Simulation summary

* ScPd3 (Pm-3m), on the lattice of YPd3: DFT (LDA) mean density of states in a window of roughly ±0.2 eV centred on EF 0.738 states/eV per atom, Fermi-surface average of vF 3.464 10⁵ m/s, shear modulus (VRH average) 55.09 GPa, VRH-averaged elastic modulus E 143.2 GPa, elastic tensor component C11 168.5 GPa, elastic tensor component C12 94.38 GPa
* Ag2CuSn (Fm-3m, no. 225), in the unit cell of LiAg2Sn: DFT-PBEsol mean density of states in a window of roughly ±0.2 eV centred on EF 0.218 states/eV per atom, Fermi-surface average of vF 11.80 10⁵ m/s
* CsCl-type SbIn (Pm-3m): DFT-PBE mean density of states in a window of roughly ±0.2 eV centred on EF 0.612 states/eV per atom, Fermi-surface average of vF 10.67 10⁵ m/s
* rock-salt TiC (Fm-3m), +1.6% biaxial strain in the (110) plane: DFT-PBEsol mean density of states in a window of roughly ±0.2 eV centred on EF 0.152 states/eV per atom, Fermi-surface average of vF 5.509 10⁵ m/s, isotropically averaged Drude plasma energy 3.581 eV, orientationally averaged ρλ figure of merit 23.77 10⁻¹⁶ Ω m², energy relative to the unstrained structure 8.673 meV atom⁻¹, avg. in-plane stress (+ = tension) 8.624 GPa
* hcp Zn (P63/mmc): DFT-PBEsol (remark: doubtful: the average over energy may be far from the value at the Fermi level itself, and can even change the other way) mean density of states in a window of roughly ±0.2 eV centred on EF 0.203 states/eV per atom
* MgCuP (P63/mmc): PW91 mean density of states in a window of roughly ±0.2 eV centred on EF 0.113 states/eV per atom
* CsCl-type RhY: optB88-vdW mean density of states in a window of roughly ±0.2 eV centred on EF 0.544 states/eV per atom, Fermi-surface average of vF 4.742 10⁵ m/s
* CHfN3V3 (P4mm, no. 99), in the unit cell of Ti3HfCN3: DFT-PBE mean density of states in a window of roughly ±0.2 eV centred on EF 0.845 states/eV per atom, degree of spin polarisation around EF 16.58 %, largest single-site spin moment (m_max) 0.647 Bohr magnetons
* body-centered cubic niobium metal, ε_biax = +0.75% in the (001) plane: DFT-PBEsol mean density of states in a window of roughly ±0.2 eV centred on EF 1.504 states/eV per atom, Fermi-surface average of vF 5.630 10⁵ m/s, isotropically averaged Drude plasma energy 9.332 eV, ab-plane unscreened plasma frequency 9.280 eV, free-carrier plasma energy in the c direction 9.435 eV, orientationally averaged ρλ figure of merit 3.853 10⁻¹⁶ Ω m² [experiment: unstrained Nb (Im-3m): plasma energy = 7.21 eV (from infrared Drude fit, optical), plasma energy = 7.91 eV (from infrared Drude fit, optical), product of resistivity and mean free path = 3.72 10⁻¹⁶ Ω m² (the material constant of Mayadas et al.)]
* B19 IrMo: PBEsol+SOC mean density of states in a window of roughly ±0.2 eV centred on EF 0.693 states/eV per atom, Fermi-surface average of vF 5.339 10⁵ m/s
* RuSiV (F-43m, no. 216): DFT-r2SCAN mean density of states in a window of roughly ±0.2 eV centred on EF 1.431 states/eV per atom, Fermi-surface average of vF 2.394 10⁵ m/s, shear modulus (VRH average) 33.09 GPa, VRH-averaged elastic modulus E 94.00 GPa, elastic tensor component C11 232.7 GPa, elastic tensor component C12 178.8 GPa
* Hf2N2TaW (P4mm, no. 99): DFT-PBEsol mean density of states in a window of roughly ±0.2 eV centred on EF 0.827 states/eV per atom, shear modulus (VRH average) 64.93 GPa, VRH-averaged elastic modulus E 173.3 GPa, elastic tensor component C11 351.4 GPa, elastic tensor component C12 224.3 GPa, elastic tensor component C13 126.5 GPa
* CaC6 (Pm-3m), on the lattice of CaB6: DFT (LDA) mean density of states in a window of roughly ±0.2 eV centred on EF 0.355 states/eV per atom
* LiNi2Si (Fm-3m): DFT (LDA) mean density of states in a window of roughly ±0.2 eV centred on EF 0.546 states/eV per atom, Fermi-surface average of vF 5.430 10⁵ m/s
* γ-VH2 (Fm-3m), -1.5% biaxial strain in the (001) plane: DFT-r2SCAN mean density of states in a window of roughly ±0.2 eV centred on EF 0.452 states/eV per atom, Fermi-surface average of vF 3.581 10⁵ m/s, isotropically averaged Drude plasma energy 5.213 eV, ab-plane unscreened plasma frequency 5.100 eV, free-carrier plasma energy in the c direction 5.431 eV, orientationally averaged ρλ figure of merit 7.027 10⁻¹⁶ Ω m²
* Ge2MoSi2W (P4/mmm, no. 123): DFT-PBE mean density of states in a window of roughly ±0.2 eV centred on EF 0.161 states/eV per atom
* AlCOW (P3m1, no. 156), in the unit cell of AlWCN: DFT-r2SCAN mean density of states in a window of roughly ±0.2 eV centred on EF 0.521 states/eV per atom, Fermi-surface average of vF 2.583 10⁵ m/s, isotropically averaged Drude plasma energy 3.027 eV, ab-plane unscreened plasma frequency 3.399 eV, free-carrier plasma energy in the c direction 2.092 eV, orientationally averaged ρλ figure of merit 14.27 10⁻¹⁶ Ω m²
* C15 LaMg2: DFT-r2SCAN mean density of states in a window of roughly ±0.2 eV centred on EF 0.788 states/eV per atom
* lead diselenide (P4_2/mnm, no. 136): LAK mean density of states in a window of roughly ±0.2 eV centred on EF 0.460 states/eV per atom
* tetragonal LaC2 (I4/mmm), +2% biaxial strain in the (001) plane, other dimensions held: rev-vdW-DF2 mean density of states in a window of roughly ±0.2 eV centred on EF 0.351 states/eV per atom, Fermi-surface average of vF 7.086 10⁵ m/s
* AgGeLi (P6_3mc, no. 186), in the unit cell of LiGaGe: DFT-r2SCAN mean density of states in a window of roughly ±0.2 eV centred on EF 0.379 states/eV per atom, isotropically averaged Drude plasma energy 6.921 eV, ab-plane unscreened plasma frequency 6.827 eV, free-carrier plasma energy in the c direction 7.104 eV, orientationally averaged ρλ figure of merit 9.520 10⁻¹⁶ Ω m², basal-plane resistivity scaling figure of merit (ρ0λ) 9.916 10⁻¹⁶ Ω m²
* C15 HfW2 (Fd-3m): WC mean density of states in a window of roughly ±0.2 eV centred on EF 0.417 states/eV per atom
* CHfNW (P3m1, no. 156): r2SCAN+D3(BJ)-ATM mean density of states in a window of roughly ±0.2 eV centred on EF 0.368 states/eV per atom, Fermi-surface average of vF 3.642 10⁵ m/s
* Al2CNTi4 (P-3m1, no. 164): DFT-r2SCAN mean density of states in a window of roughly ±0.2 eV centred on EF 0.442 states/eV per atom
* body-centered cubic molybdenum: DFT-r2SCAN mean density of states in a window of roughly ±0.2 eV centred on EF 0.565 states/eV per atom, Fermi-surface average of vF 8.281 10⁵ m/s, isotropically averaged Drude plasma energy 8.672 eV, orientationally averaged ρλ figure of merit 6.240 10⁻¹⁶ Ω m² [experiment: plasma energy = 7.5 eV; Mo (Im-3m): product of resistivity and mean free path = 6.2 10⁻¹⁶ Ω m² (film, 295 K, by Fuchs' model, Fuchs-Sondheimer fit of resistivity against thickness)]
* face-centered cubic aluminum, ε_biax = -0.5% in the (110) plane: DFT-r2SCAN mean density of states in a window of roughly ±0.2 eV centred on EF 0.365 states/eV per atom, Fermi-surface average of vF 14.93 10⁵ m/s, isotropically averaged Drude plasma energy 12.38 eV, orientationally averaged ρλ figure of merit 5.302 10⁻¹⁶ Ω m² [experiment: unstrained Al (Fm-3m): plasma energy = 12.5 eV (by fitting optical data), product of resistivity and mean free path = 7.6 10⁻¹⁶ Ω m² (single crystal, by Fuchs' model, residual resistivity against thickness)]
* L10 PdZn: LDA (VWN) mean density of states in a window of roughly ±0.2 eV centred on EF 0.212 states/eV per atom, Fermi-surface average of vF 10.86 10⁵ m/s
* C3Si5 (P-4m2, no. 115): DFT-r2SCAN mean density of states in a window of roughly ±0.2 eV centred on EF 0.198 states/eV per atom
* N3Ti2Zr (I4/mmm, no. 139): DFT-PBE mean density of states in a window of roughly ±0.2 eV centred on EF 0.372 states/eV per atom
* HfPt2Sn (Fm-3m): DFT (LDA) mean density of states in a window of roughly ±0.2 eV centred on EF 0.498 states/eV per atom, Fermi-surface average of vF 6.431 10⁵ m/s
* N3Nb2Ti (P-6m2, no. 187): DFT-PBEsol mean density of states in a window of roughly ±0.2 eV centred on EF 0.396 states/eV per atom, shear modulus (VRH average) 200.5 GPa, VRH-averaged elastic modulus E 496.1 GPa, elastic tensor component C11 575.5 GPa, elastic tensor component C12 194.0 GPa, elastic tensor component C13 126.3 GPa
* As3MoTaW (P3m1, no. 156), in the unit cell of TaWMoP3: DFT-r2SCAN mean density of states in a window of roughly ±0.2 eV centred on EF 0.441 states/eV per atom, isotropically averaged Drude plasma energy 4.591 eV, ab-plane unscreened plasma frequency 4.196 eV, free-carrier plasma energy in the c direction 5.294 eV, orientationally averaged ρλ figure of merit 12.93 10⁻¹⁶ Ω m², basal-plane resistivity scaling figure of merit (ρ0λ) 14.40 10⁻¹⁶ Ω m²